NiBi2 [C2/m, monoclinic] by r2SCAN+rVV10 => volume 23.5 Å³ per atom
mercuric peroxide [C2/m, monoclinic] by HSE => volume 16.5 Å³ per atom [expt.: HgO2 (Pbca): volume 14.62 Å³/atom (diffraction)]
NaAg7Al8O16 [P1, triclinic] by r2SCANh => volume 12.6 Å³ per atom
Rb3Au3In [C2/m, monoclinic] by r²SCAN => volume 33.3 Å³ per atom